formula, space group, case, theory, remark, result, experiment
rutile tin dioxide, P42/mnm, -, LDA, without LO-TO splitting, ω_max(Γ) 742 cm-1, "highest zone-centre phonon 776 cm⁻¹ (rutile, single crystal, B2g, Raman)"
GaInO6Sc2, R3, -, PBE, doubtful, hole eff. mass (directional harmonic avg.) 1.500 mₑ, -
N3Ti2W, I4/mmm, -, PBE, -, density of electronic states g(E) within roughly 0.2 eV on either side of the Fermi level 0.524 states/eV per atom, -
wurtzite InN, P63mc, +2.4% shear strain between [0001] and [1-100], PET-OMat-S+D3(BJ) (machine-learned potential), -, energy relative to the unstrained structure 1.485 meV atom⁻¹; σ_shear 1.229 GPa, -
Ga2O3, R-3, +1.2% uniaxial strain along [0001], SevenNet-0 (machine-learned potential), -, V/N 10.6 Å³ per atom, "unstrained Ga2O3 (C2/m): volume 10.44 Å³/atom (273 K, diffraction)"
CdI2-type hafnium diselenide, -, -1.5% (0001) biaxial strain, LDA, -, V/N 22.6 Å³ per atom, -
titanium monosilicide, Cmmm, -, r2SCAN, -, V/N 14.4 Å³ per atom, -
MgZnO2, R3m, "+1.5% biaxial strain in the (0001) plane, other dimensions held", WC, -, computed energy band gap 1.66 eV, "Mg0.5Zn0.5O (alloy): band gap 4.5 eV (film, metastable solid solution)"
InN6Sc4Y, C2/m, -, PET-MAD-S 1.6 (machine-learned potential), -, bulk modulus B_0 182 GPa, -
RhW, P4/mmm, -, RPBE, -, lowest q = 0 optical phonon frequency ν_opt (minus sign if imaginary) 135.2 cm-1, -
AlB7N8, Imm2, -, GFN1-xTB (tight binding), doubtful: it relaxed to a cell whose proportions differ from the given one's by over 8%, computed E_g (direct) 0.989 eV, -
Ti3Nb2C2N3, Imm2, -0.75% biaxial strain in the (001) plane, r2SCAN, -, V/N 10.2 Å³ per atom, -